TaAl (space group P6̄m2)
functional: MACE-MPA-0 (machine-learned potential)
volume: 17 Å³/atom

K2Mg2PSb (space group P4mm)
functional: PET-OMat-S (machine-learned potential)
bulk modulus: 24 GPa

WSSe (space group P3̄m1), ε_biax = -0.8% in the (0001) plane
functional: LDA
calculated band gap: 0.7 eV
experiment: WSSe (P3m1): optical gap = 1.89 eV (film, 1 layer, 4 K, reflectance contrast and photoluminescence)

La₄SeS₃F₄ (space group Fmm2)
functional: r²SCAN
density: 5.499 g/cm³
mean distance to the nearest neighbour: 2.637 Å
lattice constant a: 8.152 Å
lattice constant b: 8.312 Å
lattice constant c: 14.38 Å
mean distance from S to its 12 nearest neighbours: 3.144 Å

Sc2S2Te (space group Immm), +3% biaxial strain in the (100) plane
functional: GGA-PBEsol
remark: doubtful
static permittivity: 23

Sr₂BN₂Br (space group R3̄m)
functional: LDA
remark: doubtful: it includes the strain energy of another functional's geometry
energy of formation: -1.6 eV/atom

Nb₄SnC₂P (space group P6̄m2), lattice fixed to that of Nb₄GaC₂P
functional: HSE06
density of states within about 0.2 eV of the Fermi level: 0.323 states/eV per atom

Mn₂CoAl (space group F4̄3m)
functional: N12
remark: doubtful
volume: 11 Å³/atom

Sc₄As₃Se (space group Cmmm)
functional: r²SCAN
lowest optical phonon at the zone centre (negative if imaginary): 108.9 cm⁻¹

HgGaAlSeTe₃ (space group P1)
functional: GGA-PBEsol
bulk modulus: 31 GPa

La₄O (space group Pm3̄m)
functional: HSEsol
density of states within about 0.2 eV of the Fermi level: 0.848 states/eV per atom

Cs₅CuSbAs (space group R3m)
functional: LDA
energy of mixing from Cs5CuSb2 and Cs5CuAs2 in the R-3m structure: 0.655 meV/atom
hole mass (harmonic mean over directions): 0.801 m_e
highest zone-centre vibration of the computed cell: 272.7 cm⁻¹

MoRu₂ (space group P6₃/mmc)
functional: r²SCAN
density of states within about 0.2 eV of the Fermi level: 0.910 states/eV per atom
Drude plasma energy (mean over directions): 6.929 eV
Drude plasma energy (in the basal plane): 7.174 eV
Drude plasma energy (along c): 6.411 eV
resistivity times mean free path, ρλ (mean over directions): 5.980 10⁻¹⁶ Ω m²
resistivity times mean free path, ρλ (in the basal plane): 5.536 10⁻¹⁶ Ω m²

Fe₂CoSn (space group F4̄3m)
functional: BEEF-vdW
bulk modulus: 148 GPa

ordered W₀.₅Mo₀.₅O₃ (space group R3m)
functional: GGA-PBEsol
mean electron mass: 0.78 m_e

Ga₂MoWO₈F₂ (space group P4̄m2), uniaxial strain ∥ [100]: +1.6%
functional: GGA-PBEsol
volume: 13 Å³/atom